Computed values

PBE+D3(BJ) gives W2MoS5Se [Cm] a volume per atom of 17.8 Å3/atom.
MEAM (force field) gives Al4CoNi3 [#123] (external pressure of 3 GPa) a volume per atom of 11.7 Å3/atom.
PBE+U predicts that CoF4Ni [#140] has a volume per atom of 10.8 Å3/atom.
r2SCAN meta-GGA predicts that Ag3BO3 [#155] (uniaxial [0001] strain of -1.2%) has a volume per atom of 13.3 Å3/atom. Measurements on unstrained Ag3BO3 (R32) find a volume of 13.59 Å³/atom (diffraction).